Calculated properties

Task: estimate the HSE06 result for thortveitite-type zinc pyrophosphate.
Answer: formation energy -2.10 eV per atom
As measured, Zn2P2O7 (C2/c) has a formation enthalpy of -600 kcal/mol (single crystal, 298.15 K).

Task: estimate the r2SCAN result for CoIn8 [P-62m].
Answer: formation energy 0.04 eV per atom

Q: What does r2SCAN give for RbPrB12O [Imm2] (no spin)?
A: The formation energy is -0.49 eV per atom.

Q: What does r2SCAN give for Pd13Al2 [C2/m]?
A: The formation energy is -0.35 eV per atom.

Q: What does r2SCAN give for Fe2CoAl8 [C2/m]?
A: The formation energy is -0.18 eV per atom.

Q: What does r2SCAN give for Ti6PdGaN2 [Fm-3m]?
A: The formation energy is -1.11 eV per atom.

Q: What does r2SCAN+rVV10 give for CuZnAuSnS4 [I-4]?
A: The formation energy is -0.43 eV per atom.

Q: What does r2SCAN give for MgFeIr [Imma]?
A: The formation energy is -0.23 eV per atom.

Task: estimate the r2SCAN result for V12PtGe3 [Pmmm].
Answer: formation energy -0.41 eV per atom

Task: estimate the HSE06 result for ordered Cd0.25Zn0.75S [I-42m].
Answer: formation energy -0.91 eV per atom

Task: estimate the r2SCAN result for LiCa7Sn4Se16 [C2/m].
Answer: formation energy -1.35 eV per atom

Q: What does r2SCAN+rVV10 give for AgHgS [C2/m]?
A: The formation energy is -0.14 eV per atom.

Task: estimate the r2SCAN+rVV10 result for RbInO [C2/m].
Answer: formation energy -1.27 eV per atom

Q: What does r2SCAN give for Mg7GaV8O16 [P-1]?
A: The formation energy is -2.45 eV per atom.

Q: What does r2SCAN give for HfNbC [Imma]?
A: The formation energy is -0.61 eV per atom.

Q: What does r2SCAN+rVV10 give for rock-salt hafnium nitride [Fm-3m]?
A: The formation energy is -1.97 eV per atom.
When HfN (Fm-3m) is measured, the formation enthalpy is -373.6 kJ/mol (298 K, Kubaschewski thermochemical tables).